Calculated properties

cubic Y3InO (space group Pm-3m) was studied in DFT (PBEsol), where its Poisson's ratio ν_H in the Hill approximation equals 0.253, its longitudinal acoustic velocity (polycrystalline average) equals 5.053 km s⁻¹, its polycrystalline shear wave velocity equals 2.904 km s⁻¹ and its elastic Debye temperature θ_D equals 348.0 K.
Within DFT (PBE), Hf4MnSb (space group P4/mcc) is found to have a largest atomic spin magnetic moment of 0.000 μ_B.
rhombohedral potassium niobate (space group R3m) was studied in HSE06@PBE, where its calculated electronic band gap equals 4.00 eV.
Within DFT (PBEsol), monoclinic PdZnP4 (space group Pc) (under uniaxial strain of -3% in the [001] direction) (remark: doubtful: the gap is so narrow that the bands may be inverted) is found to have a hole effective mass (harmonic mean over directions) of 0.517 m₀.
Within revPBE, orthorhombic ordered W0.5Mo0.5O3 (space group Amm2) (-1% (001) biaxial strain) is found to have an energy relative to the unstrained structure of 2.373 meV per atom and a half-trace of the in-plane stress tensor (compression negative) of -2.574 GPa.
Within DFT (PBE), orthorhombic In2Ga2AlN5 (space group C222) is found to have a mass per unit volume of 5.902 g/cm^3, a mean nearest-neighbor separation of 2.007 angstrom, a lattice parameter along the a axis of 4.700 angstrom, a unit-cell edge length b of 23.74 angstrom and a lattice parameter c of 4.700 angstrom.
orthorhombic Mg2CdZn2Se5 (space group Imm2) was studied in r2SCAN meta-GGA (remark: without LO-TO splitting), where its highest-frequency Γ mode without LO–TO splitting equals 336 cm-1.
Within SevenNet-0 (machine-learned potential), orthorhombic Fe2PtPd (space group Pmmm) is found to have a compression modulus of 132 GPa.
orthorhombic InGaAsN (space group I212121) was studied in SevenNet-l3i5 (machine-learned potential), where its modulus of rigidity (Hill average) equals 25.79 GPa and its VRH Young's modulus equals 69.10 GPa.
Within DFT (PBEsol), monoclinic In2Ga3Al3N8 (space group Pm) (ordered, space group Pm, 67% unlike pairs) is found to have a ΔE relative to the Pm ordered structure (60% unlike pairs) of -0.344 meV per atom.
rock-salt germanium selenide (space group Fm-3m) was studied in r2SCAN meta-GGA, where its compression modulus equals 63 GPa. In experiments on GeSe (Pnma), the bulk modulus is 37.9 GPa.
RbAu5 (space group P6/mmm) (+1.8% shear strain between [1-100] and [11-20]) was studied in vdW-DF-cx, where its N(E) within ~0.2 eV of E_F equals 0.211 states/eV per atom.